## Zn5Sb2Br4 (C2)
r2SCAN+rVV10 results
calculated direct band gap: 1.72 eV

## LaRa₂I₄Br₃ (P2₁)
r2SCAN+rVV10 results
calculated direct band gap: 2.71 eV

## GaCoO₃ (R3c)
DFT-HSE06 results
calculated direct band gap: 3.53 eV

## ferruccite (NaBF₄) (Cmcm)
DFT-HSE06 results
calculated direct band gap: 10.47 eV
density ρ: 2.47 g/cm^3
decomposition energy ΔE_d (compound minus competing phases): -192 meV atom⁻¹
experimental value: density 2.47 g/cm³ (293.15 K)

## Na₅C₂N₇ (P1̄)
DFT-HSE06 results
calculated direct band gap: 4.66 eV

## Ti₆Li₂O₁₃ (C2/m)
DFT-HSE06 results
calculated direct band gap: 4.69 eV
density ρ: 3.28 g/cm^3
decomposition energy ΔE_d (compound minus competing phases): 16 meV atom⁻¹
experimental value: band gap 3.52 eV (powder)

## half-Heusler TiPdSn (F-43m)
DFT-HSE06 results
calculated direct band gap: 1.67 eV

## Ba2ZrPoO6 (R-3)
DFT-HSE06 results
calculated direct band gap: 3.83 eV

## NaRbSiO₃ (Aea2)
DFT-HSE06 results
calculated direct band gap: 5.19 eV

## K₃Na₃NO₂Br₅ (P1)
DFT-HSE06 results
calculated direct band gap: 4.68 eV

## TaNaTeS (R3m)
DFT-HSE06 results
calculated direct band gap: 1.58 eV

## Na2Si(O2)3 (P321)
DFT-HSE06 results
calculated direct band gap: 4.43 eV

## TiHgBaSe₄ (I4̄)
DFT-HSE06 results
calculated direct band gap: 1.13 eV

## LaKSe₂ (R3̄m)
DFT-HSE06 results
calculated direct band gap: 3.41 eV

## TaHSe₂ (R3m)
DFT-HSE06 results
calculated direct band gap: 2.63 eV
calculated fundamental gap including spin–orbit effects: 2.09 eV

## Ti₂N₂IBr (Pmm2)
DFT-HSE06 results
calculated direct band gap: 0.63 eV

## AgSCN (P63mc)
DFT-HSE06 results
calculated direct band gap: 3.40 eV

## MgC₂O₄ (P2₁/c)
DFT-HSE06 results
calculated direct band gap: 5.45 eV
density ρ: 2.57 g/cm^3
decomposition energy ΔE_d (compound minus competing phases): 94 meV atom⁻¹

## BaSi₂O₄(OH)₂·2H₂O (P2₁/c)
DFT-HSE06 results
calculated direct band gap: 7.02 eV

## Fe₂BaAs₂ (I4/mmm)
DFT-HSE06 results
calculated direct band gap: 0.59 eV

## LaSb₂O₄Cl (P4/mmm)
DFT-HSE06 results
calculated direct band gap: 2.55 eV

## Cs2PtI6 (Fm-3m)
r2SCAN+rVV10 results
calculated direct band gap: 0.59 eV
experimental value: optical gap 1.3 eV (powder, UV-vis-NIR with integrating sphere)

## SnSr₄S₅ (Imm2)
DFT-HSE06 results
calculated direct band gap: 1.21 eV
density ρ: 3.85 g/cm^3
decomposition energy ΔE_d (compound minus competing phases): 22 meV atom⁻¹

## PbCsClF₂ (P4mm)
DFT-HSE06 results
calculated direct band gap: 4.31 eV